Formula, Space group, System, lab value, Method, Remark, Theoretical lowest direct bandgap [eV]
Li4SrSe2I2, "P4/mmm, no. 123", +1% uniaxial strain along [110], -, HSEsol, -, 2.987
LuOF, "R-3m, no. 166", -, -, HSE06@PBE, -, 5.554
AuBiF4, "Cmmm, no. 65", -, -, rev-vdW-DF2, -, 0.401
h-BN, P63/mmc, +3.38% shear strain between [1-100] and [11-20], "BN (hexagonal (h-BN), P63/mmc): smallest direct gap 6.4 eV (film, 300 K, photocurrent spectroscopy)", PBE0@PBE, -, 5.535
high quartz (SiO2), -, -, "SiO2 (P42/mnm): optical gap 8.75 eV (single crystal, 290 K, optical absorption threshold)", PBE+D3(BJ), -, 5.889
rutile TiO2, -, at 4.5 GPa, "TiO2 (rutile, P42/mnm) at ambient pressure: smallest direct gap 3.2 eV", mBJ, -, 2.714
gamma-TaNO, -, -, "smallest direct gap 2.59 eV (powder, optical)", HSE06@PBE, -, 3.752
WS2, -, "two-dimensional structure, +0.5% biaxial strain in its plane", -, HSE06@PBE, -, 2.258
SrCaTi2O6, "Imm2, no. 44", -, -, DFT-LDA, -, 2.276
RbF, "F-43m, no. 216", -, "RbF (NaCl structure, Fm-3m): band gap 10.3 eV", HSE06@PBE, -, 7.002
macedonite (PbTiO3), -, -, -, rev-vdW-DF2, -, 2.179
Mo4SSe3Te4, "P3m1, no. 156", -, -, r²SCAN+rVV10, doubtful: the gap is so narrow that the bands may be crossed or inverted, 0.963
GaF3, R-3c, -, band gap 9.8 eV, optB88-vdW, -, 4.728
Li2SrTa2O7, "I4/mmm, no. 139", "+3% uniaxial strain along [001], other dimensions held", "Li2SrTa2O7 (Cmcm): optical gap 3.9 eV (roughly, at an unstated temperature, by diffuse reflectance, on a powder)", DFT (PBE), -, 2.648
Li2ZrTeO6, "R3, no. 146", -1.6% biaxial strain in the (0001) plane, -, DFT (PBE), -, 3.233
B1 RbH, -, +0.75% biaxial strain in the (001) plane, "unstrained RbH (Fm-3m): band gap 4.91 eV (powder, optical transmission)", GW (G0W0@PBE), -, 5.123
AlB3N4, "C2/m, no. 12", at 2 GPa, -, HSE06@PBE, -, 3.654
β-ZnP2O6, -, -, -, HSEsol, -, 6.792
Zr2TiSiO8, "I-4m2, no. 119", -, -, revPBE, -, 3.556
NiTiO3, R3c, -2% biaxial strain in the (0001) plane, -, r2SCAN meta-GGA, -, 2.205
Li2S, "Fm-3m, no. 225", on the lattice of Li2Se, -, DFT (PBEsol), -, 3.370
antifluorite Li2Te, "Fm-3m, no. 225", -, -, GW (G0W0@PBE), -, 4.710
Ge3TiO8, "P-43m, no. 215", -, -, PBE0, -, 3.003
HfZr3S8, P-42m, -, -, RPBE, -, 0.951